Computed values

When Al6PAs4Sb (Pmm2) is calculated with GGA-PBEsol, the effective mass of electrons is 0.33 m₀.
When In2TeSe (Cm) is calculated with rVV10 (remark: doubtful: it relaxed to a cell whose proportions differ from the given one's by over 8%), the V/N is 31 A^3/atom.
When Pb4CoCuAg2N2 (I4/mmm) is calculated with r2SCAN+rVV10, the V/N is 20 A^3/atom.
When Hf2NbZn (P4/mmm) is calculated with PBEsol+DMFT, the largest paramagnetic-state d-shell local moment at long times is 0.195 μ_B, the maximum instantaneous local moment of a d shell is 1.757 μ_B and the mass enhancement m*/m is 1.063.
When HfTiZnIn (P4mm) is calculated with HSE, the wavenumber of the lowest-lying optical phonon at the Brillouin zone centre (negative if imaginary) is 96.62 cm-1.
We ran optB88-vdW on NbTiGe2 (P2/m) and found that its V/N is 17 A^3/atom.
We ran GGA-PBEsol on HgHfCl6 (R-3) (uniaxial [0001] strain of +3%) and found that its strain energy Es is 2.414 meV atom⁻¹ and its σ (uniaxial, tension positive) is 1.034 GPa.
We ran r2SCAN+D3(BJ) on tribarium silicate (I4/mcm) and found that its V/N is 16 A^3/atom. In experiments on it, the volume is 16.62 Å³/atom (diffraction).
We ran WC on HfZr3CN3 (P3m1) and found that its N(E) within ~0.2 eV of EF is 0.272 states/eV per atom.
We ran GGA-PBEsol on CdMgS2 (Pmn21) (uniaxial [001] strain of -1.2%) and found that its wavenumber of the lowest-lying optical phonon at the Brillouin zone centre (negative if imaginary) is 50.37 cm-1, its average high-frequency dielectric constant is 5.058 and its long-wavelength index of refraction (isotropic average) is 2.249.
When Ti7Au (P4/mmm) is calculated with LDA, the calculated band-gap energy is 0.0 eV.
When LiCu2SbS4 (I-4) is calculated with HSE (remark: doubtful), the effective mass of electrons is 0.26 m₀.
When hafnium oxide (Pa-3) is calculated with vdW-DF3-opt2, the V/N is 11 A^3/atom. In experiments on HfO2 (P21/c), the volume is 11.53 Å³/atom (diffraction).
When SrCu (R-3m) is calculated with rSCAN (remark: doubtful), the avg. Fermi velocity vF is 4.684 10⁵ m/s.
We ran GGA-PBEsol on Cs2RuBr2Cl4 (I4/mmm) and found that its formation energy is -1.3 eV per atom.
When YBi3O4Se2 (Amm2) (+1% equibiaxial strain in (001)) is calculated with r²SCAN, the maximum first-shell bond length around selenium is 3.910 angstrom and the strain along the (001) plane normal is -0.729 %.
When delafossite copper aluminum oxide (R-3m) (uniaxial [0001] strain of -1%) is calculated with HSE06+BSE, the ground-state direct-exciton binding energy is 0.547 eV, the E_opt (first bright exciton) is 3.613 eV and the n(589 nm) with excitonic effects is 2.460.
We ran r2SCAN+D4 on ZnH2CdO2Cl2 (P3m1) and found that its V/N is 14 A^3/atom.
When WPdPt (Cmcm) (+1.2% equibiaxial strain in (100)) is calculated with EAM (force field) (remark: without LO-TO splitting), the top zone-centre optical mode is 162 cm-1.
We ran LDA on Hg3In3As2PSe3 (Cm) and found that its V/N is 27 A^3/atom.
We ran r2SCAN+D3(BJ) on KNaYScS4 (P2/m) (remark: without LO-TO splitting) and found that its top zone-centre optical mode is 313 cm-1.
We ran r2SCAN+rVV10 on Hf3Cu2 (I4/mmm) (P = 4 GPa) and found that its N(E) within ~0.2 eV of EF is 0.676 states/eV per atom.
We ran r2SCAN+rVV10 on NaRhTe2 (P-3m1) and found that its calculated smallest direct gap is 0.758 eV.
When KNa2Sb (R3m) is calculated with GGA-PBEsol, the wavenumber of the lowest-lying optical phonon at the Brillouin zone centre (negative if imaginary) is 71.91 cm-1.
When CuPb2As3 (Cc) (+1.5% equibiaxial strain in (010)) is calculated with GGA-PBEsol, the N(E) within ~0.4 eV of EF is 0.271 states/eV per atom, the strain energy Es is 3.505 meV atom⁻¹ and the avg. in-plane stress (+ = tension) is 1.286 GPa.
When Ba2RuZnO6 (Fm-3m) is calculated with GGA-PBEsol (remark: not the ground state), the N(E) within ~0.2 eV of EF is 0.518 states/eV per atom, the spin polarization P close to the Fermi level is 86.78 % and the largest local spin magnetic moment μ_spin is 1.024 μ_B.
We ran evGW0@r2SCAN on MgZnO2 (P4/mmm) (uniaxial [110] strain of +0.5%) and found that its calculated smallest direct gap is 5.308 eV. As measured, MgZnO2 (alloy, P63mc) has a band gap of 4.5 eV (film).
When barium triselenide (Cmcm) is calculated with LDA (remark: without LO-TO splitting), the top zone-centre optical mode is 271 cm-1.
When boron subarsenide (B6As) is calculated with GGA-PBEsol, the average κL at 300 K is 131.0 W/mK, the lattice thermal conductivity perpendicular to the c axis at 300 K is 140.4 W/mK, the lattice thermal conductivity in the c direction at 300 K is 112.1 W/mK and the lattice thermal conductivity (κxx + κyy + κzz)/3 at 300 K with one isotope per element is 141.1 W/mK. In experiments on it, the thermal conductivity is 120 W/(m K) (single crystal, 298 K), the thermal conductivity is 1.2 W/(cm K) (rhombohedral) and the thermal conductivity is 1.2 W/(cm K) (boron carbide type, rhombohedral, 300 K, crystal orientation not reported).
When LuLaC2 (R-3m) is calculated with r²SCAN (remark: doubtful), the lattice parameter c is 17.89 angstrom.
When CdI2-type hafnium disulfide (under +1.2% shear between [1-100] and [11-20]) is calculated with LDA, the calculated smallest direct gap is 1.745 eV.
We ran HSE on Ti2Cr2C3 (C2/m) and found that its formation energy is -0.3 eV per atom.